Mg2CdZn3O6 (Cm)
functional: GGA-PBEsol
bulk modulus B: 127 GPa

GaAlB2N4 (Amm2)
functional: GGA-PBEsol
bulk modulus B: 267 GPa

Cd2ZnSeTe2 (#156)
functional: Stillinger-Weber (force field)
bulk modulus B: 49 GPa

cubic CsPbCl3
functional: DFT-LDA
bulk modulus B: 30 GPa
measured: bulk modulus 20.5 GPa (cubic perovskite, single crystal, 323 K, adiabatic, Hill average from single-crystal elastic constants, ultrasonic pulse)

HfN (P63/mmc)
functional: PET-OMat-S (machine-learned potential)
bulk modulus B: 239 GPa
measured: HfN (rock salt, Fm-3m): bulk modulus 306 GPa

delta-NbN
functional: GGA-PBEsol
bulk modulus B: 336 GPa
measured: bulk modulus 292 GPa (single crystal, from measured single-crystal elastic constants)

Ca3PbS (#221), at 1 GPa
functional: RPBE+D3
remark: doubtful: differences from other cells or methods may come from unequal k-meshes, smearings or other settings
bulk modulus B: 39 GPa

NaAlH4 (#119)
functional: MACE-MPA-0 (machine-learned potential)
bulk modulus B: 27 GPa